First-principles data

Hf2TaS3Se3 (P3m1), -3.6% biaxial strain in the (0001) plane, other dimensions held
functional: PBE+rVV10L
density of states within about 0.2 eV of the Fermi energy: 0.310 states/eV per atom

cubic NbAs (Fm3̄m)
functional: DFT (PBEsol)
density of states within about 0.2 eV of the Fermi energy: 0.861 states/eV per atom
avg. Fermi velocity vF: 5.466 10⁵ m/s

orthorhombic MgZn₂Se₃ (Immm)
functional: DFT (PBEsol)
remark: doubtful
density of states within about 0.2 eV of the Fermi energy: 0.106 states/eV per atom

Ta2W2CN3 (P4/mmm), at 8 GPa
functional: DFT-LDA
density of states within about 0.2 eV of the Fermi energy: 0.533 states/eV per atom

cubic Mo (Im3̄m)
functional: revPBE
density of states within about 0.2 eV of the Fermi energy: 0.637 states/eV per atom
avg. Fermi velocity vF: 7.728 10⁵ m/s
Hill-averaged shear modulus GH: 120.2 GPa
isotropic Young's modulus in the Voigt–Reuss–Hill (VRH) scheme: 312.1 GPa
elastic tensor component C11: 457.8 GPa
elastic tensor component C12: 159.0 GPa
experimental value: shear modulus 120 GPa (bcc), Young's modulus 324 GPa (wire), C11 460 GPa (bcc, single crystal, 298 K), C12 163 GPa (body-centered cubic, quoted earlier experiment)

trigonal YSc₂N₃ (P3̄m1), ε_biax = -4.5% in the (0001) plane, all other strains zero
functional: DFT (PBEsol)
density of states within about 0.2 eV of the Fermi energy: 0.045 states/eV per atom
energy difference ΔE with respect to the unstrained lattice: 82.84 meV atom⁻¹
average in-plane stress (σxx + σyy)/2 (tensile > 0): -26.26 GPa

CoSi2 (I4/mmm)
functional: WC
density of states within about 0.2 eV of the Fermi energy: 0.366 states/eV per atom
avg. Fermi velocity vF: 5.734 10⁵ m/s

trigonal Al₂B₂N₃Sb (P3m1)
functional: DFT-LDA
density of states within about 0.2 eV of the Fermi energy: 0.090 states/eV per atom